First-principles data

stishovite (silica) | r²SCAN (remark: doubtful: it includes the strain energy of another functional's geometry) | ΔE relative to P213: 131.3 meV/atom
hawleyite (cadmium sulfide) | LDA | calculated band gap: 0.86 eV; vs measured: band gap = 2.4 eV (sphalerite)
In6AsSb5 in P-4m2 | GGA-PBE | enthalpy of formation: -0.13 eV atom⁻¹
Mo1 N2 Nb1 in P-3m1, trigonal, uniaxially strained by +2% along [0001] | GGA-PBEsol | D(E) averaged from about 0.2 eV below to about 0.2 eV above EF: 0.412 states/eV per atom
Ag1 Cu3 I4 in P-43m, cubic | PBE+D3(BJ) | calculated band gap: 1.11 eV
manganese distannide in I4/mcm, tetragonal, -0.75% equibiaxial strain in (100) | GGA-PBEsol | net magnetic moment μ: 0.65 μB per atom
Co1 Fe1 Si4 in R-3m, rhombohedral | PET-OMat-S (machine-learned potential) | enthalpy of formation: -0.35 eV atom⁻¹
PbBeSSe in Pmm2 | r²SCAN (remark: doubtful) | D(E) averaged from about 0.2 eV below to about 0.2 eV above EF: 0.024 states/eV per atom
Ga4 Se7 Sn1 in Pc, monoclinic, uniaxially strained by -1% along [001] | r²SCAN | E_strained − E_unstrained: 0.557 meV/atom | applied uniaxial stress (σ > 0 for tension): -0.548 GPa
C16 Zr2Fe | LDA | mean atomic volume: 17.5 Å3/atom; vs measured: volume = 19.01 Å³/atom (diffraction)
iridium, +1.5% equibiaxial strain in (111) | LDA | calculated band gap: 0.00 eV; vs measured: unstrained Ir (fcc, Fm-3m): band gap = 0 eV (a metal, no gap)
ordered Ge0.1Si0.9 in I-4m2, tetragonal | GFN1-xTB (tight binding) (remark: doubtful) | effective mass of electrons: 0.35 m₀
As1 P1, freestanding sheet, both in-plane lattice constants changed by +0.75% | PBE+D3 | electron affinity: 3.86 eV
ordered Hf0.5Zr0.5VSi2 in Pmmm, orthorhombic, cell parameters taken from HfZrTi2Si4 | optB86b-vdW | D(E) averaged from about 0.2 eV below to about 0.2 eV above EF: 0.673 states/eV per atom
Na2FeO4 in Cmcm, -1.6% biaxial strain in the (001) plane | HSE | calculated band gap: 2.86 eV
Mn1 O6 Pb2 V1 in Pmm2, orthorhombic | GGA-PBEsol | mean atomic volume: 11.9 Å3/atom
Al3 B1 Sb4 in Amm2, orthorhombic | GGA-PBEsol | mean atomic volume: 26.3 Å3/atom
Co6Cu in P-3m1 | GGA-PBE | D(E) averaged from about 0.4 eV below to about 0.4 eV above EF: 0.890 states/eV per atom | electron spin polarization in an energy window around EF: -50.02 % | max. atomic spin moment ms: 1.653 Bohr magnetons
hexagonal diamond silicon in P6_3/mmc, hexagonal | rSCAN | effective mass of electrons: 0.27 m₀; vs measured: Si (phase not stated): electron mass = 0.19 m_e (smallest effective mass)
Co2 O5 Sr2 in P4/mmm, tetragonal | GGA-PBE | net magnetic moment μ: 0.59 μB per atom
rock-salt lead telluride, -0.5% equibiaxial strain in (110) | GGA-PBE (remark: doubtful) | direction-averaged optical dielectric constant: 27.23 | zero-frequency electronic refractive index (directional average): 5.218; vs measured: unstrained PbTe (Fm-3m): refractive index = 5.48 (at 18520 nm); unstrained PbTe (NaCl type, Fm-3m): electronic permittivity = 32.8 (300 K)
Al1 La2 O6 Sc1 in P4/mmm, tetragonal | LDA | incompressibility: 201 GPa
ordered LiCl0.8Br0.2 in I4/mmm, tetragonal | GGA-PBEsol | low-frequency dielectric constant: 14.0
ordered Cd0.75Zn0.25Te in P-43m, cubic | GGA-PBEsol | Voigt–Reuss–Hill shear modulus: 16.19 GPa | VRH Young's modulus: 43.22 GPa | elastic tensor component C11: 56.82 GPa | elastic tensor component C12: 36.96 GPa | elastic tensor component C44: 22.47 GPa
yttrium orthoaluminate in R-3c, rhombohedral | GGA-PBEsol | lowest optical phonon frequency at Γ (imaginary shown as negative): 12.66 cm^-1 | direction-averaged optical dielectric constant: 4.278; vs measured: YAlO3 (orthorhombic distorted perovskite (Pbnm), Pnma): electronic permittivity = 3.7 (single crystal, along c, 300 K, spectroscopic ellipsometry)
zinc-blende tantalum carbide | GGA-PBEsol | D(E) averaged from about 0.2 eV below to about 0.2 eV above EF: 0.359 states/eV per atom | average band velocity magnitude at EF: 6.966 10⁵ m/s
strontium cerate in P3m1, trigonal, -2% equibiaxial strain in (0001) | GGA-PBE | lowest optical phonon frequency at Γ (imaginary shown as negative): 107.7 cm^-1 | direction-averaged optical dielectric constant: 5.633 | zero-frequency electronic refractive index (directional average): 2.373
Co1 Fe2 Ni1 in Pmm2, orthorhombic | GGA-PBE | density: 8.383 g/cc | average distance from each atom to its closest neighbor: 2.491 Å | unit-cell parameter a: 2.491 Å | lattice constant b: 3.587 Å | lattice parameter c: 5.084 Å | average nearest-neighbor distance at the 12-coordinate Fe site: 2.529 Å
Au1 In1 Sn1 in Cm, monoclinic, +3% equibiaxial strain in (001) | LDA | mean atomic volume: 23.8 Å3/atom
barium zirconate in P6_3/mmc, hexagonal | HSEsol | calculated band gap: 4.62 eV; vs measured: BaZrO3 (cubic perovskite, Pm-3m): band gap = 5.3 eV
ordered In0.5GaAl0.5Se3 in Cm, monoclinic | MACE-MPA-0+D3(BJ) (machine-learned potential) (remark: doubtful: it relaxed to a cell whose proportions differ from the given one's by over 8%; without LO-TO splitting) | ω_max(Γ): 274 cm^-1
Ga1 Ge1 in F-43m, cubic, cell parameters taken from SnGe | GGA-PBEsol | D(E) averaged from about 0.2 eV below to about 0.2 eV above EF: 0.721 states/eV per atom | average band velocity magnitude at EF: 6.220 10⁵ m/s | Voigt–Reuss–Hill shear modulus: 7.55 GPa | VRH Young's modulus: 19.55 GPa | elastic tensor component C11: 21.21 GPa | elastic tensor component C12: 13.21 GPa